Computed values

With DFT-PBEsol, we obtain for CoCuIn2 [P-6m2] (at 9 GPa) a volume of 15.1 Å³ per atom.
Calculations on SnSiO4 [Cmmm] (+0.5% uniaxial strain along [100]) with rigid-ion Morse (force field) yield a volume of 10.1 Å³ per atom.
With DFT-PBEsol, we obtain for ordered Ta0.5Nb0.5P [Imm2] ((010) biaxial strain, ε = +1%) a volume of 15.8 Å³ per atom.
Calculations on In3Na5O4 [C2/m] with DFT-PBE yield a volume of 18.7 Å³ per atom.
Calculations on kochkarite (PbBi4Te7) [P-3m1] with PBE+D3(BJ) yield a volume of 33.6 Å³ per atom.
With GFN1-xTB (tight binding), we obtain for SnSi9 [I-4m2] a volume of 22.8 Å³ per atom.
Calculations on GaSb (gallium(III) antimonide) [I-4m2] (uniaxial strain ε = -1.5% along [110]) with RPBE yield a volume of 25.3 Å³ per atom.
With DFT-r2SCAN, we obtain for YLuRu6C4 [P6/mmm] a volume of 12.4 Å³ per atom.
Calculations on AlGaAs2 [P-3m1] with DFT (LDA) yield a volume of 22.1 Å³ per atom.
With rVV10, we obtain for PbBeS2 [P-6m2] a volume of 25.2 Å³ per atom.
Calculations on Sn3Si5 [Pmm2] with PET-OMat-S (machine-learned potential) yield a volume of 25.7 Å³ per atom.
With r2SCAN+rVV10, we obtain for Ni2P2S3Se3 [R3] a volume of 19.9 Å³ per atom.
Calculations on alpha-Al2O3 [R-3c] with rigid-ion Morse (force field) yield a volume of 8.3 Å³ per atom. When Al2O3 (R-3c) is measured, the volume is 8.50 Å³/atom (diffraction).
Calculations on BaSrHf2O6 [Fm-3m] with MACE-MPA-0 (machine-learned potential) yield a volume of 14.5 Å³ per atom.
With PET-MAD-S 1.6 (machine-learned potential), we obtain for Hg2PbP2 [P-4m2] a volume of 23.6 Å³ per atom.
Calculations on IrCo [R-3m] ((11-20) biaxial strain, ε = -0.8%) with DFT-PBEsol yield a volume of 12.3 Å³ per atom.
With DFT-PBE, we obtain for CdAgPO4 [Cmcm] ((001) biaxial strain, ε = -1%) a volume of 12.9 Å³ per atom.
With DFT-r2SCAN, we obtain for ordered AlP0.25Sb0.75 [Pmm2] a volume of 27.0 Å³ per atom.
With PBE+D3(BJ), we obtain for Hf5S2Se8 [P-3m1] (+1.5% biaxial strain in the (0001) plane) a volume of 24.3 Å³ per atom.
With PET-OMat-S (machine-learned potential), we obtain for Hf4Pt7Ge6 [Im-3m] a volume of 17.0 Å³ per atom.
Calculations on In2AlBi3 [P3m1] with SevenNet-0 (machine-learned potential) yield a volume of 38.1 Å³ per atom.
With MACE-MPA-0 (machine-learned potential), we obtain for MgZn2O3 [P63mc] a volume of 12.3 Å³ per atom.
With SevenNet-l3i5 (machine-learned potential), we obtain for 6H-carborundum [P63mc] ((0001) biaxial strain, ε = +1.5%) a volume of 10.8 Å³ per atom. As measured, unstrained SiC (6-layer polytype, P63mc) has a volume of 10.36 Å³/atom (diffraction).
Calculations on WSiC2 [P3m1] with DFT-PBE yield a volume of 11.7 Å³ per atom.